DFT results

GGA-PBE gives rhombohedral ordered InAl0.5Ga0.5O3 (R3) (remark: doubtful: it includes the strain energy of another functional's geometry) a ΔH_f of -1.91 eV atom⁻¹. GGA-PBEsol gives orthorhombic KLaSiCO6 (Pmn21) a volume per atom of 14.7 Å3/atom. GGA-PBE gives a neutral sulfur-on-tungsten antisite defect in a sheet of tungsten(IV) sulfide (36-atom simulation cell) an ionization potential of 5.28 eV. r²SCAN gives monoclinic ordered HgIn1.5Ga0.5Se4 (C2) a harmonic mean of the directional hole effective masses of 0.279 m₀ and an energy relative to the composition-weighted average of HgIn2Se4 and HgGa2Se4 in their I-4 forms of 2.790 meV atom⁻¹. rVV10 gives monoclinic ordered Sn0.2Ge0.8Se0.2Te0.8 (Cm) an a of 7.408 Å, a unit-cell parameter b of 4.277 Å and a length of lattice vector c of 18.68 Å. LDA predicts that α-elemental tin (Fd-3m) has an average DOS within approximately ±0.4 eV of the Fermi level of 0.061 states/eV per atom. PET-OMat-S+D3(BJ) (machine-learned potential) predicts that the (11-20) facet of trigonal ordered Cd0.5Zn0.5Te (P3m1) (t_film = 9.0 Å) has a surface formation energy of 0.33 J m-2. rigid-ion Morse (force field) predicts that Mg2Zn3O5 (R3m) has a Voigt–Reuss–Hill shear modulus of 34.52 GPa, an E_VRH of 95.62 GPa, an elastic stiffness coefficient c11 of 207.4 GPa, an elastic stiffness coefficient c12 of 112.8 GPa, an elastic stiffness coefficient c13 of 95.39 GPa and an elastic stiffness coefficient c33 of 224.3 GPa. GGA-PBE gives the (010) facet of orthorhombic titanium gallium silicide Ti2GaSi (Pmc21) (t_film = 10.2 Å) a calculated energy band gap of 0.00 eV. GGA-PBEsol gives a neutral sulfur monovacancy (site 2 of 2) in rhombohedral ordered ScGa0.5Al0.5S3 (R3) (30-atom simulation cell) a calculated widest DOS gap near the Fermi level E_F of 1.317 eV and a calculated energy separation between the highest filled and lowest empty states of 1.317 eV. PBE+D3(BJ) gives the (001) facet of monoclinic CsBSe3 (P21/c) (t_film = 12.2 Å) an ionization potential of 4.38 eV. GGA-PBEsol predicts that orthorhombic ordered Mg0.5Zn0.5S0.75Se0.25 (Amm2) (remark: doubtful: it includes the strain energy of another functional's geometry) has a ΔH_f of -1.05 eV atom⁻¹. LDA predicts that a neutral aluminum-on-phosphorus antisite defect (next to 1 Al and 3 Ga) in rhombohedral ordered Ga0.5Al0.5P (R3m) (28-atom simulation cell) (remark: doubtful: the moment doesn't fit the electron count, so bands are partly filled on this k-mesh) has a total spin moment per cell of 1.058 Bohr magnetons and a largest single-site spin moment (m_max) of 0.255 Bohr magnetons. HSE06 gives monoclinic ordered GeZr0.5Ti0.5O4 (P2/m) a calculated energy band gap of 2.93 eV. rSCAN gives Cd substituting for Al in Rh3Al (P63/mmc) (1 in 6) (remark: doubtful: it includes the strain energy of another functional's geometry) a ΔE_sub of 2.35 eV. GGA-PBE predicts that NaCl-type aluminium arsenide has a volume per atom of 18.8 Å3/atom. In the lab, AlAs (F-43m) shows a volume of 22.67 Å³/atom (diffraction). GGA-PBE predicts that a tin-for-indium substitution (next to 4 Sb) in monoclinic In3Ga3P2Sb4 (P2) (1 of 6 replaced) has a calculated energy separation between the highest filled and lowest empty states of 0.000 eV. GGA-PBE gives a neutral interstitial hydrogen atom in Cu3Au-type VPt3 (32-atom simulation cell) (remark: doubtful) a largest single-site spin moment (m_max) of 1.275 Bohr magnetons. WC gives cubic Cu2AgSn intermetallic (Fm-3m) an average DOS within approximately ±0.4 eV of the Fermi level of 0.222 states/eV per atom. GGA-PBEsol gives tetragonal potassium copper sulfide KCu4S3 (P4/mmm) (remark: doubtful) an average DOS within approximately ±0.4 eV of the Fermi level of 0.399 states/eV per atom. r²SCAN gives orthorhombic potassium titanium tin oxide KTiSn2O6 (Amm2) an average DOS within approximately ±0.4 eV of the Fermi level of 0.174 states/eV per atom. GGA-PBEsol gives Ta4WC5 (C2/m) a volume per atom of 10.8 Å3/atom. GGA-PBE predicts that the (11-20) facet of rhombohedral ordered Sc0.75In0.25N (R-3m) (t_film = 4.9 Å) has a mean nearest-neighbour (NN) spacing of 2.191 Å, a slab thickness d between the centres of the outermost atoms of 3.513 Å and a minimum distance between any two atoms of 2.102 Å. GGA-PBEsol predicts that tetragonal Al3FeCo2Ni2 intermetallic (I4mm) has a volume per atom of 11.4 Å3/atom.